DFT results

Task: estimate the r2SCAN result for MgCuAl in Imma, #74.
Answer: average DOS within approximately ±0.2 eV of the Fermi level 0.217 states/eV per atom, orientationally averaged unscreened plasma frequency 5.429 eV and ρ0λ averaged over transport directions 16.95 10⁻¹⁶ Ω m²

Task: estimate the r2SCAN result for V7Cr in I4/mmm, #139.
Answer: average DOS within approximately ±0.2 eV of the Fermi level 1.533 states/eV per atom

Task: estimate the r2SCAN result for MoPt3 in Pmmn, #59 (+1.6% equibiaxial strain in (100)).
Answer: average DOS within approximately ±0.2 eV of the Fermi level 0.699 states/eV per atom, strain energy 11.91 meV/atom and average in-plane normal stress (+ tensile, − compressive) 7.402 GPa

Task: estimate the r2SCAN result for SrGa2 in P6/mmm, #191.
Answer: average DOS within approximately ±0.2 eV of the Fermi level 0.397 states/eV per atom, mean magnitude of the group velocity on the Fermi surface 5.675 10⁵ m/s, orientationally averaged unscreened plasma frequency 3.903 eV, ab-plane unscreened plasma frequency 4.372 eV, ħω_p,c 2.731 eV and ρ0λ averaged over transport directions 20.96 10⁻¹⁶ Ω m²

Task: estimate the LDA result for PdAgC2 in R-3m, #166.
Answer: average DOS within approximately ±0.2 eV of the Fermi level 0.491 states/eV per atom and mean magnitude of the group velocity on the Fermi surface 3.717 10⁵ m/s

Q: What does AM05 give for Ti3Cu4 in I4/mmm?
A: The average DOS within approximately ±0.2 eV of the Fermi level is 0.564 states/eV per atom, the degree of spin polarisation around EF is 0.58 % and the maximum local spin moment is 0.253 Bohr magnetons.
When it is measured, the ordered moment is 0.17 μB (single crystal, for Ti, 5 K, single-crystal neutron diffraction).

Q: What does optB86b-vdW give for NbZn2Si in P4/mmm, #123?
A: The average DOS within approximately ±0.2 eV of the Fermi level is 0.526 states/eV per atom and the mean magnitude of the group velocity on the Fermi surface is 5.129 10⁵ m/s.

Q: What does LAK give for HfZrS3Te in P3m1, #156 ((0001) in-plane biaxial strain of +1.5%, no out-of-plane cell relaxation)?
A: The average DOS within approximately ±0.2 eV of the Fermi level is 0.171 states/eV per atom.